{"formula": "WLiNa₂O₃F₃", "sg": "R3", "xc": "HSE06", "V/N [Å³/atom]": 13}
{"formula": "Hg₃BeTe₃S", "sg": "R3m", "xc": "r2SCAN", "V/N [Å³/atom]": 29}
{"formula": "CdCo2P2", "sg": "I4/mmm", "xc": "HSE06", "V/N [Å³/atom]": 13}
{"formula": "GaCuYMg", "sg": "F4̄3m", "xc": "HSE06", "V/N [Å³/atom]": 19}
{"formula": "HgCuAgSiS₄", "sg": "I4̄", "xc": "B3PW91", "V/N [Å³/atom]": 21}
{"formula": "Al₄Ir₆VTa", "sg": "I4/mmm", "case": "+2.4% uniaxial strain along [001]", "xc": "rMS-RPBEl", "V/N [Å³/atom]": 14}
{"formula": "Au₃Rb₂CsAs₂", "sg": "R3̄m", "xc": "SCAN", "V/N [Å³/atom]": 31}
{"formula": "fluorite CeO₂", "case": "+0.8% uniaxial strain along [110]", "xc": "r2SCAN", "V/N [Å³/atom]": 13, "measured": "unstrained CeO2 (Fm-3m): volume = 13.18 Å³/atom (298 K, diffraction)"}
{"formula": "InScS₂", "sg": "P6₃/mmc", "case": "-4.5% biaxial strain in the (0001) plane", "xc": "r2SCANh", "V/N [Å³/atom]": 21}
{"formula": "SnGe₄C", "sg": "I4̄m2", "case": "at 2 GPa", "xc": "r2SCAN", "V/N [Å³/atom]": 20}
{"formula": "Al₄W₃VNb₄", "sg": "P2/m", "xc": "MACE-MPA-0 (machine-learned potential)", "V/N [Å³/atom]": 17}
{"formula": "Ag₂La₄O", "sg": "I4/mmm", "xc": "PBEsol", "V/N [Å³/atom]": 26}